Computed values

With HSEsol, we obtain for neutral interstitial carbon in smithsonite (zinc(II) carbonate) (R-3c) (40-atom supercell) a theoretical maximum gap around the Fermi energy of 3.636 eV and a theoretical HOMO-LUMO gap of 3.636 eV.

Calculations on a substitutional bismuth impurity at the arsenic site in ilmenite-type lithium metaarsenate (1 in every 8 substituted) with RPBE+D3 yield a theoretical maximum gap around the Fermi energy of 2.877 eV and a theoretical HOMO-LUMO gap of 2.877 eV.

Calculations on neutral interstitial carbon in calcite-type cobaltous carbonate (40-atom supercell) with vdW-DF-C09 (remark: doubtful: the moment doesn't fit the electron count, so bands are partly filled on this k-mesh) yield a theoretical maximum gap around the Fermi energy of 0.730 eV and a theoretical HOMO-LUMO gap of 0.000 eV.

Calculations on Cu substituting for Pd in K2PdBr4 (P4/mmm) (16.7% Cu) with GGA-PBE yield a theoretical maximum gap around the Fermi energy of 0.876 eV and a theoretical HOMO-LUMO gap of 0.876 eV. Measurements on undoped K2PdBr4 (P4/mmm) find an optical gap of 1.82 eV (single crystal, 8 K, optical absorption).